Simulation summary

Compound, Symmetry, Theory, ΔH_f [eV per atom], lab value
Na2BaMgV2O8, P-3m1, PBE0, -2.7, -
Mn3InC, Pm-3m, r2SCAN, -0.1, -
ReAl₁₂, Im-3, r2SCAN, -0.1, -
hexagonal LaBr3, P63/m, r²SCAN+rVV10, -2.3, "formation enthalpy -2.351 eV/atom (powder, 298.15 K, solution calorimetry in HCl)"
chalcopyrite AgInTe₂, -, r2SCAN, -0.4, "formation enthalpy -115.1 kJ/mol (powder, 298 K, solid-state EMF at 420-489 K)"
Ba(BrO₃)₂·H₂O, C2/c, r2SCAN, -0.8, "formation enthalpy -243.84 kcal/mol for Ba(BrO3)2(H2O), or -0.88116 eV/atom (298 K)"
ThTe2, P63/m, r²SCAN+rVV10, -1.4, -
LaZn₃P₃, P6₃/mmc, r²SCAN+rVV10, -0.7, -
BaNiAs, P2₁3, PBEsol, -0.8, -
YRu₂Ge₂, I4/mmm, r²SCAN+rVV10, -0.7, -
LiIr₃, P-3m1, r²SCAN+rVV10, 0.0, -
Sr2BiInO6, R-3, r2SCAN, -2.1, -